formula & symmetry & functional & V/N [Å3/atom] & experiment \\
\hline
TaRuNiPt & Pmmm & DFT (r2SCAN) & 14.1 & - \\
KNaNbOF5 & P4/nmm & DFT (PBEsol) & 16.7 & KNaNbOF5 (Pna21): volume = 15.75 Å³/atom (153 K, diffraction) \\
Y2Sc4As3Te3 & P-1 & MACE-MPA-0 (machine-learned potential) & 24.4 & - \\
CdZn2STeSe & Cm & hybrid DFT (HSE06) & 25.8 & - \\
Ti2NbSb & P4/mmm & PET-OMat-S (machine-learned potential) & 18.3 & - \\
Sc6SeS5 & C2/m & DFT (r2SCAN) & 18.1 & - \\
In4HfTiSe6 & Pm & rev-vdW-DF2 & 26.2 & - \\
Hf2ZrNbS8 & Pm & r2SCAN+rVV10+SOC & 21.6 & - \\